First-principles data

Within PBE, Sc2TaNbSe6 (scandium tantalum niobium selenide) in #146 is found to have a density of states within about 0.2 eV of the Fermi energy of 0.510 states/eV per atom.
Within revPBE, Ti3Co3Ge2Si in #174 (+1% biaxial strain in the (0001) plane) is found to have a density of states within about 0.2 eV of the Fermi energy of 0.834 states/eV per atom.
Pt2Mo-type VNi2 in #71 (-1.5% biaxial strain in the (100) plane) was studied in LDA, where its average electron speed at the Fermi level equals 3.316 10⁵ m/s, its E_strain equals 7.162 meV/atom and its mean in-plane normal stress in the tension-positive convention equals -6.814 GPa.
intermetallic Ru4Pt2NiAl7 in #99 (-2.4% uniaxial strain along [110]) was studied in r²SCAN, where its length of lattice vector a equals 2.991 Å, its lattice parameter c equals 20.62 Å, its theoretical density equals 9.381 g/cm^3, its mean nearest-neighbor separation equals 2.517 Å, its shortest Pt–neighbor distance in the first coordination shell equals 2.584 Å and its longest Pt–neighbour distance in the first coordination sphere equals 2.999 Å.
SnWTe8 (tin tungsten telluride) in #89 was studied in PET-OMat-S (machine-learned potential), where its arithmetic mean of the Voigt and Reuss shear moduli equals 7.59 GPa, its Hill-averaged Young's modulus equals 19.77 GPa, its C11 equals 46.17 GPa, its C12 equals 13.09 GPa, its C13 equals 1.58 GPa and its C33 equals 31.41 GPa.
Within r²SCAN, BP in #187 (-2% biaxial strain in the (0001) plane) (remark: doubtful: the k-points may have missed a band edge, or a crossing of bands) is found to have a hole eff. mass (directional harmonic avg.) of 0.316 m₀.
Within PBE, GeSi3 in P3m1 (-1.5% biaxial strain in the (0001) plane) (remark: without LO-TO splitting) is found to have a maximum zone-center phonon frequency (no LO-TO splitting) of 497 1/cm. Experiment gives Si0.75Ge0.25 (diamond-type random alloy, Fd-3m) a highest zone-centre phonon of 502 cm⁻¹ (film, 300 K, Raman scattering).
Within HSE06, W2MoS6O3 in Cmmm is found to have a calculated E_gap of 0.0 eV.
intermetallic Ta3W2Pt5 in #123 (-1.5% biaxial strain in the (001) plane) was studied in PBE, where its atomic volume equals 16 Å³ per atom.
Ti2MoAlC2 in P63mc was studied in r²SCAN, where its atomic volume equals 12 Å³ per atom.
α-Ta2C in #164 (+2% biaxial strain in the (0001) plane) was studied in PBEsol (remark: without LO-TO splitting), where its maximum zone-center phonon frequency (no LO-TO splitting) equals 640 1/cm.
Within r²SCAN, Sn2SiGeO8 in #6 (remark: doubtful: it includes the strain energy of another functional's geometry) is found to have an enthalpy of formation of -2.1 eV/atom.